Mg$_{5}$Ag intermetallic (R32, #155) (on the lattice of Mg5In) was studied in r2SCAN meta-GGA, where its density of states N(E) averaged over approximately E$_{F}$ ± 0.2 eV equals 0.299 states/eV per atom, its directionally averaged bare plasma frequency equals 6.473 eV, its Drude ħω_p (ab-plane component) equals 6.271 eV, its c-axis Drude plasma frequency equals 6.859 eV, its direction-averaged resistivity scaling figure of merit (ρ$_{0λ}$) equals 13.41 10⁻¹⁶ Ω m² and its ρ$_{0λ}$ within the basal plane equals 14.16 10⁻¹⁶ Ω m².
PtSiS$_{3}$ (C2/m, #12) was studied in rVV10 (remark: without LO-TO splitting), where its highest optical phonon frequency at Γ equals 534 cm^-1.
TiNbIr6 (P4/mmm) was studied in GGA-PBEsol, where its V/N equals 14.4 Å3/atom.
Within GGA-PBEsol, strontium peroxide (SrO$_{2}$) (Cmcm, #63) (+2.25% uniaxial strain along [001], other dimensions held) (remark: without LO-TO splitting) is found to have a highest optical phonon frequency at Γ of 898 cm^-1. Experiment gives unstrained SrO2 (I4/mmm) a highest zone-centre phonon of 865 cm⁻¹ (powder, Raman).